Calculated properties

## SiO2 (silica), (100)-oriented film, about 13 Å thick, with S for the outermost O
HSE06@PBE results
calculated smallest direct gap: 2.534 eV

## ordered Sn0.5Ge0.5Bi2Te4 [Cm], free-standing 2D crystal, 1 layer
PBE0@PBE results
calculated smallest direct gap: 1.321 eV

## BiSbTe3 [R3m], free-standing 2D crystal, 2 layers
PBE0@PBE results
calculated smallest direct gap: 1.188 eV

## zinc-blende cadmium sulphide, (110) face, 8.4 Å film
GLLB-SC results
calculated smallest direct gap: 3.097 eV
experimental value: bulk CdS (sphalerite, F-43m): band gap 2.42 eV (298 K)

## BiSbS3 [Cm]
HSE06+D3(BJ) results
calculated smallest direct gap: 0.819 eV

## ordered Ge0.5Si0.5O2 [I4_1md]
HSE06@PBE results
calculated smallest direct gap: 4.986 eV

## MgZn2O3 [Imm2]
PBE results
calculated smallest direct gap: 1.437 eV
experimental value: MgZn2O3 (alloy, P63mc): band gap 3.99 eV (film, optical transmission)

## CuAlTe2 [I-42d]
HSE06 results
calculated smallest direct gap: 1.935 eV
experimental value: band gap 2.06 eV (chalcopyrite, 300 K)

## BiSbSe2Te [R3m], sheet, 3 layers
TPSS results
calculated smallest direct gap: 0.541 eV
experimental value: bulk BiSbSe2Te (alloy, R-3m): band gap 0.16 eV (300 K, onset of infrared transmittance)

## ilmenite zinc metastannate, (10-11) face, 8.9 Å film
PBE results
calculated smallest direct gap: 1.288 eV
experimental value: bulk ZnSnO3 (R-3): band gap 3.7 eV (powder, optical absorption)

## GaAs (gallium arsenide), (110) face, 16.0 Å film
HSE06@PBE results
calculated smallest direct gap: 1.554 eV
experimental value: bulk GaAs (sphalerite, F-43m): band gap 1.42 eV (298 K)

## ordered Na0.5Li0.5AlSe2 [C222_1], (110) face, 13.2 Å film
HSE06@PBE results
calculated smallest direct gap: 3.442 eV

## LiGaS2 [I-42d]
PBE results
calculated smallest direct gap: 2.844 eV
experimental value: LiGaS2 (Pna21): band gap 4.15 eV

## Ga2AlPAs2 [I-4m2]
revPBE+D3 results
calculated smallest direct gap: 1.471 eV

## Tl2ClI [Amm2]
HSE06@PBE results
calculated smallest direct gap: 2.086 eV

## LiAgF4 [P2_1/c], (001) face, 8.1 Å film
HSE06@PBE results
calculated smallest direct gap: 3.257 eV

## SnPtSe4 [C2/m], free-standing 2D crystal, 2 layers
HSE06 results
calculated smallest direct gap: 1.414 eV

## alpha-GeSe [Pnma], sheet, 3 layers
rev-vdW-DF2 results
calculated smallest direct gap: 0.939 eV
experimental value: GeSe (Pnma): smallest direct gap 1.52 eV (nanostructure, 4 layers, diffuse reflectance)

## ordered In0.5Ga0.5Sb [P3m1], (11-20) face, 4.5 Å film
PBEsol results
calculated smallest direct gap: 1.273 eV
experimental value: bulk In0.5Ga0.5Sb (alloy, F-43m): band gap 0.34 eV

## Pb4SnSe5 [I4/mmm], (100) face, 4.3 Å film
HSE06 results
calculated smallest direct gap: 1.943 eV

## MgZnF4 [Cmmm]
HSE06@PBE results
calculated smallest direct gap: 7.788 eV

## BaTaSbO6 [P312], (11-20) face, 5.4 Å film
HSE06@PBE results
calculated smallest direct gap: 4.407 eV

## 3R-molybdenum disulphide [R3m], free-standing 2D crystal, 2 layers
PBEsol results
calculated smallest direct gap: 1.576 eV

## beta-gallium selenide, free-standing 2D crystal, 4 layers
HSE06@PBE results
calculated smallest direct gap: 1.844 eV
experimental value: bulk GaSe (P63/mmc): smallest direct gap 1.97 eV (powder, diffuse reflectance)